Calculated properties

crystal & symmetry & theory & remark & result & expt. \\
\hline
HoCrO$_4$ (holmium chromate) & I4$_1$/a & r2SCAN+U & - & mean Bader effective charge Q$_B$ of Ho 2.28 e; mean Bader effective charge Q$_B$ of Cr 2.15 e; mean Bader effective charge Q$_B$ of O -1.11 e & - \\
Bi$_2$Sn$_3$Ba$_2$ & C2/m & r2SCAN+rVV10 & - & mean atoms-in-molecules (AIM) basin volume for Ba 29.8 Å3; mean atoms-in-molecules (AIM) basin volume for Sn 34.2 Å3; mean atoms-in-molecules (AIM) basin volume for Bi 39.8 Å3 & - \\
Pd5Pt2In2 & C2/m & DFT-r2SCAN & - & bare intraband plasma frequency ħω_p 5.43 eV; smallest principal Drude plasma energy ħω_p 4.67 eV; plasmonic figure of merit −ε′/ε″ at 633 nm 0.51; absorptance averaged over the solar spectrum in the opaque limit 33 %; visible transmittance T$_{vis}$ at a film thickness of 10 nm 27 %; hyperbolic bandwidth 0.00 eV & - \\
Nb$_3$Ta$_2$C$_4$ & C2/m & DFT-r2SCAN & - & ε$_1$ at 633 nm 1.3; imaginary part of the dielectric constant at a wavelength of 633 nm 23 & - \\
AgYTe$_2$ & P-42$_1$m & r2SCAN+rVV10 & - & mean Bader effective charge Q$_B$ of Ag 0.12 e; mean Bader effective charge Q$_B$ of Y 1.86 e; mean Bader effective charge Q$_B$ of Te -0.99 e & - \\
Au$_4$ScSi$_2$ & Cmmm & DFT-r2SCAN & - & reflectivity at 450 nm 53 %; reflectivity at 550 nm 53 %; reflectivity at 633 nm 57 %; reflectivity at 650 nm 57 % & - \\
RbCmW$_2$O$_8$ & C2/c & DFT-r2SCAN & - & absolute local spin moment on curium including SOC 6.24 Bohr magnetons & - \\
AgPdF6 & P-1 & DFT-r2SCAN & - & atomic volume 13 Å³/atom & - \\
Sc$_2$BiTl$_3$S$_6$ & C2/m & DFT-r2SCAN & - & effective electron mass in the b direction 0.27 m_0; m$_e$* at 11° from [101] 0.33 m_0; m$_e$* at 3° from [10−1] 0.41 m_0 & - \\
CuBi$_3$O$_6$ & P2/m & r2SCAN shifted to the HSE06 gap & - & n (λ = 589 nm, E at 4° to a) 1.97; refractive index at 589 nm nearly normal to the ab plane 2.60; n (E ∥ b, λ = 589 nm) 2.85 & - \\
La4AsSe2S & P2/m & r2SCAN+rVV10 & metallic, and in good metals electrons carry most of the heat & ratio of bulk modulus to shear modulus 1.85; speed of sound (longitudinal) 4.64 km s⁻¹; transverse sound velocity 2.60 km s⁻¹; average sound speed v$_{avg}$ 2.89 km s⁻¹; Debye temperature θ$_D$ 285 K; minimal lattice thermal conductivity (k$_{min}$) 0.60 W m⁻¹ K⁻¹ & - \\
Mo$_6$V$_5$Ti & Immm & DFT-r2SCAN & - & mean Bader effective charge Q$_B$ of Ti 1.09 e; mean Bader effective charge Q$_B$ of V 0.62 e; mean Bader effective charge Q$_B$ of Mo -0.70 e & - \\
Hf$_4$SbAsP$_2$ & P-6m2 & DFT-r2SCAN & - & reflectivity at 450 nm 46 %; reflectivity at 550 nm 44 %; reflectivity at 633 nm 47 %; reflectivity at 650 nm 49 % & - \\
Cu$_3$NiHf$_2$ & P4mm & DFT-r2SCAN & - & net spin moment with SOC 0.31 μB per formula unit & - \\
URhGe2 & Immm & DFT-r2SCAN & - & volumetric mass density 10.5 g/cm³ & - \\
HfSeS & P3m1 & r2SCAN+rVV10 & - & Hf 5d electron count per atom (filled states) 2.6; Se 4p electron count per atom (filled states) 4.5; centroid of the occupied Se 4p PDOS (E$_{VBM}$ = 0) -2.31 eV; S 3p electron count per atom (filled states) 4.6; centroid of the occupied S 3p PDOS (E$_{VBM}$ = 0) -3.01 eV & - \\
CaBiO$_4$CF & Pcca & DFT-r2SCAN & - & EFG V$_{zz}$ (Ca) -0.82 ×10²¹ V/m²; asymmetry parameter η of the Ca EFG tensor 0.06; size of the Ca NMR quadrupolar coupling C$_Q$ 0.812 MHz; position of the highest-frequency peak in the calcium NQR spectrum 0.174 MHz; EFG V$_{zz}$ (Bi) -27.9 ×10²¹ V/m²; asymmetry parameter η of the Bi EFG tensor 0.15 & - \\
Ca2Pt7InP3 & I-4m2 & DFT-r2SCAN & - & atomic volume 17 Å³/atom & - \\
Au$_3$PtTi$_8$ & P4/mmm & DFT-r2SCAN & - & E$_{form}$ -0.5 eV/atom & - \\
C$_8$H$_{12}$O$_2$S & P2$_1$ & r2SCAN+rVV10 & - & atomic volume 9 Å³/atom & volume 9.14 Å³/atom (150 K, diffraction) \\
V2Mo2Al3 & R-3m & DFT-r2SCAN & - & imaginary part of the interband dielectric function at 3 eV 20; imaginary part of the interband dielectric function at 5 eV 11 & - \\
Sb$_2$TeSe$_2$ & Pnma & r2SCAN shifted to the HSE06 gap + spin-orbit coupling & - & theoretical absorption edge offset above E$_g$ 0.17 eV; direct absorption onset at α = 10 μm⁻¹ 0.70 eV; direct optical absorption coefficient α at λ = 589 nm 49 per μm; ideal solar conversion efficiency of a 0.5 micron thick PV cell without phonon-assisted absorption 7.1 % & - \\
GaZn$_{16}$Mg$_2$ & R3m & DFT-r2SCAN & - & ρλ figure of merit along the worst transport axis 14.4 ×10⁻¹⁶ Ω m² & - \\
Mo$_2$La$_5$O$_{12}$ & P1 & r2SCAN+U shifted to the HSE06 gap & - & refractive index at 11° from [001] at a wavelength of 589 nm 2.13; refractive index at 589 nm in a direction 23° from the b axis 2.27; n (λ = 589 nm, E at 16° to a) 2.34 & - \\